Simulation summary

With r2SCAN, we obtain for rhombohedral F₆MnMo in #148 a density of 3.997 g/cm³, a mean distance to the nearest neighbour of 1.986 Å, a lattice constant a of 5.210 Å, a lattice constant c of 14.04 Å and a mean distance from the Mo site to its 6 nearest neighbours of 1.975 Å.

With PBEsol, we obtain for monoclinic HgMgS₂ in #12 a mean electronic relative permittivity of 6.034 and a long-wavelength refractive index (mean over directions) of 2.457.

With evGW0@r2SCAN, we obtain for monoclinic Al₂PSb in #8 a computed band gap of 1.67 eV.

Calculations on tetragonal As₂CaNiV in #119 (same cell size and shape as SrVNiAs₂) with HSE06 yield a density of states within about 0.2 eV of the Fermi level of 0.184 states/eV per atom, a spin polarisation near the Fermi level of 19.84 % and a largest spin moment on one atom of 1.895 μB.

With r2SCAN, we obtain for tetragonal BCLa₄Pd₂Zn₂ in #139 (uniaxial strain ε = -1.2% along [100]) a volume of 23.3 Å³/atom.

With r2SCAN0, we obtain for triclinic AgInSe₅Zn₃ in #1 a computed smallest direct gap of 2.696 eV.

Calculations on orthorhombic BGa₃P₄ in #38 with PET-OMat-S (machine-learned potential) yield a bulk modulus of 88 GPa.

Calculations on tetragonal CuIr₂Y₃ in #123 with r2SCAN+D3(BJ)-ATM yield a computed band gap of 0.00 eV.

With r2SCAN, we obtain for monoclinic LaTe₂ in #12 (uniaxial strain ε = -0.75% along [100]) a computed smallest direct gap of 1.172 eV.

With PBEsol, we obtain for rhombohedral B₂BaHfO₆ in #148 (uniaxial strain ε = +1% along [112̄0]) a volume of 12.9 Å³/atom. In experiments on unstrained B2BaHfO6 (R3c), the volume is 13.00 Å³/atom (295 K, diffraction).

Calculations on rhombohedral AlIn₄N₂Sb₃ in #160 with PBEsol (remark: without LO-TO splitting) yield a top optical phonon of 666 cm-1.

With HSE06, we obtain for rhombohedral Bi₂Ga₅PSb₂ in #160 (remark: doubtful: it includes the strain energy of another functional's geometry) an energy of formation of -0.14 eV/atom.

With PBEsol, we obtain for Li2Nb2Se3O in P3m1 a volume of 15.5 Å³/atom.

With HISS, we obtain for cubic InMgPd₂ in #225 (same cell size and shape as TiPd₂In) a density of states within about 0.2 eV of the Fermi level of 0.289 states/eV per atom and a mean Fermi velocity of 12.40 10⁵ m/s.

With PBEsol, we obtain for tetragonal CuMgSc in #107 a lowest optical phonon at the zone centre (negative if imaginary) of 177.9 cm⁻¹, a resistivity from phonons at 300 K (in the basal plane) of 18.00 μΩ cm, a resistivity from phonons at 300 K (along c) of 21.22 μΩ cm, an electron-phonon coupling constant λ of 0.410 and an electrons' mean free path at 300 K of 6.054 nm.

With WC, we obtain for trigonal Al₃As₂Sb in #156 (remark: doubtful) a mean electron mass of 0.10 m_e.

With LDA, we obtain for PbAs2Te4 in R-3m (remark: without LO-TO splitting) a top optical phonon of 189 cm-1.

With PBE0@PBE, we obtain for alpha-quartz O₂Si a computed smallest direct gap of 8.744 eV. In experiments on O2Si (P42/mnm), the optical gap is 8.75 eV (single crystal, 290 K, optical absorption threshold).

Calculations on rhombohedral MgPb₄S₅ in #166 with r2SCAN (remark: without LO-TO splitting) yield a top optical phonon of 285 cm-1.

With PBEsol, we obtain for trigonal AgCl₆IrRb₂ in #164 an energy of formation of -1.15 eV/atom.

Calculations on monoclinic Ga₂Se₃ ((001) biaxial strain, ε = +1.6%) with r2SCAN (remark: without LO-TO splitting) yield a top optical phonon of 279 cm-1.

With r2SCAN, we obtain for monoclinic Ga₂S₃ in #9 (uniaxial strain ε = -1% along [010]) (remark: without LO-TO splitting) a top optical phonon of 406 cm-1. As measured, unstrained Ga2S3 (Cc) has a highest zone-centre phonon of 411 cm⁻¹ (powder, infrared spectroscopy).

With HSE06, we obtain for tetragonal Ag₄Cl₅Na in #139 (uniaxial strain ε = -0.75% along [001]) (remark: without LO-TO splitting) a top optical phonon of 196 cm-1.

With LDA, we obtain for InAl3P2Sb2 in P-4m2 an energy of formation of -0.25 eV/atom.

Calculations on tetragonal CaCu₂Se₄Si in #121 with PBEsol yield a bulk modulus of 56 GPa.

With B1WC, we obtain for Mg3STe2 in Imm2 a computed band gap of 2.85 eV.

Calculations on tetragonal As₂Cd in #98 ((110) biaxial strain, ε = -1.5%) with HSE06 yield a lowest optical phonon at the zone centre (negative if imaginary) of 51.86 cm⁻¹.

Calculations on body-centered tetragonal In (uniaxial strain ε = -1% along [001]) with PBEsol yield a density of states within about 0.2 eV of the Fermi level of 0.437 states/eV per atom, a mean Fermi velocity of 15.19 10⁵ m/s, a Drude plasma energy (mean over directions) of 10.71 eV, a Drude plasma energy (in the basal plane) of 10.57 eV, a Drude plasma energy (along c) of 10.97 eV and a resistivity times mean free path, ρλ (mean over directions) of 6.890 10⁻¹⁶ Ω m². Experimentally, unstrained In (I4/mmm) has a plasma energy of 10.9 eV (unrestricted Drude plus two-Lorentz fit).

Calculations on YGaAl3N5 in Imm2 with TASK yield a hole mass (harmonic mean over directions) of 1.201 m_e.

Calculations on monoclinic Li₂Se₃Si in #9 with PBEsol yield a volume of 22.4 Å³/atom.

With PBEsol+DMFT, we obtain for rhombohedral C₅MoSi₃W in #160 a computed band gap of 0.00 eV.

With N12, we obtain for orthorhombic BaO₆Ta₂ in #55 (remark: doubtful) a hole mass (harmonic mean over directions) of 1.944 m_e.